First-principles data

B3LYP predicts that chalcopyrite ZnSnAs2 has a lattice parameter a of 5.980 Å and a cell length c of 11.973 Å. As measured, ZnSnAs2 (I-42d) has a = 5.851, c = 11.703 Å (experimental value quoted from earlier work). revPBE+D3 gives Cu3SbSe4 [I-42m] an enthalpy of formation of -0.05 eV/atom. As measured, Cu3SbSe4 (I-42m) has a formation enthalpy of -178 kJ/mol (at 298 K, by electromotive force measurements). r2SCAN+D3 gives mixed-valence perovskite CsAuI3 a V/N of 41.2 Å³/atom. Experiment gives it a volume of 41.49 Å³/atom (297 K, diffraction). PET-OMat (a learned potential that was trained on PBE), at its own relaxed structure and not DFT's predicts that magnesite (MgCO3) has a V/N of 9.7 Å³/atom. Experiment gives it a volume of 9.31 Å³/atom (297 K, diffraction). r²SCAN predicts that ceria (CeO2) [Fm-3m] (r2SCAN-D4 optimized structure) (remark: of the electrons alone, at long wavelengths) has a refractive index of 2.63 and a Δn of 0.000. As measured, it has a refractive index of 2.4. PBE0 predicts that Pb4Ga4GeS12 [P-42_1c] (based on the r2SCAN crystal structure) has a computed minimum direct energy gap of 3.89 eV. Experimentally, it has a band gap of 2.35 eV (optical spectrum). LC-ωPBE gives ThOSe [P4/nmm] (based on the r2SCAN crystal structure) a computed minimum direct energy gap of 6.10 eV. In the lab, ThOSe (P4/nmm) shows a band gap of 1.65 eV (single crystal, single-crystal optical absorption). rev-vdW-DF2 predicts that InSb-I has a lattice parameter a of 6.586 Å. When it is measured, a = 6.48 Å (cubic). PET-OMat (a learned potential that was trained on PBE), at its own relaxed structure and not DFT's predicts that ICl [P2_1/c] has a V/N of 46.9 Å³/atom. In the lab, it shows a volume of 35.72 Å³/atom (diffraction). r2SCAN, corrected for spin-orbit coupling predicts that pyrochlore Cd2Re2O7 has an enthalpy of formation of -1.54 eV/atom. r²SCAN predicts that KSbSe2 [P-1] has an enthalpy of formation of -0.82 eV/atom. SCAN predicts that IrAs3 [Im-3] has a lattice parameter a of 8.468 Å. In the lab, it shows a = 8.467 Å. BLYP gives BaMnF4 [Cmc2_1] an enthalpy of formation of -3.26 eV/atom. rVV10 gives thiospinel CuV2S4 a lattice parameter a of 9.907 Å. When it is measured, a = 9.824 Å (spinel). revTPSS predicts that CsCdAuS2 [Cmme] has an enthalpy of formation of -0.69 eV/atom. HSEsol predicts that dhcp La [P6_3/mmc] has a modulus of elasticity in shear (isotropic) of 15.0 GPa, an isotropic Young's modulus of 37.7 GPa, a Poisson's ratio of a randomly oriented polycrystal of 0.257, a single-crystal elastic constant C11 of 48.3 GPa, a single-crystal elastic constant C12 of 20.0 GPa and a single-crystal elastic constant C13 of 11.6 GPa. Experiment gives it a shear modulus of 14.3 GPa (4-layer polytype, CRC handbook value), a Young's modulus of 38.4 GPa (hcp) and a Poisson's ratio of 0.28 (polycrystal, 295 K). B3LYP gives orthorhombic Ca2Ge an enthalpy of formation of -0.74 eV/atom. DD-r2SCANH with spin-orbit coupling predicts that Bi2Hg3S2Cl8 [C2/m] (structure from r2SCAN with the rVV10 vdW correction) has a computed minimum direct energy gap of 4.05 eV. Experimentally, it has a band gap of 3.26 eV (optical measurement). r²SCAN gives PbCl2-type SnCl2 a lattice parameter a of 8.062 Å, a unit-cell edge length b of 4.284 Å and a cell length c of 9.683 Å. Experiment gives it a = 7.793, b = 4.43, c = 9.207 Å (diffraction, on the paper's own axes). r2SCAN+D4 predicts that Heusler Mn2VGa has a lattice parameter a of 6.027 Å. As measured, Mn2VGa (Fm-3m) has a = 5.905 Å (polycrystal, X-ray diffraction). B3LYP gives C40 CrSi2 a V/N of 11.8 Å³/atom. As measured, it has a volume of 12.02 Å³/atom (diffraction). r²SCAN gives CaC2 [I4/mmm] a lattice parameter a of 3.866 Å and a cell length c of 6.393 Å. In the lab, CaC2 (I4/mmm) shows a = 3.87, c = 6.37 Å (C11 tetragonal). TASK gives Na2Ti3O7 [P2_1/m] (based on the r2SCAN crystal structure) a computed bandgap energy of 3.99 eV. Experiment gives it an optical gap of 3.7 eV (pristine, undoped, UV-vis diffuse reflectance). MS2 gives chalcopyrite AgAlTe2 an enthalpy of formation of -0.36 eV/atom.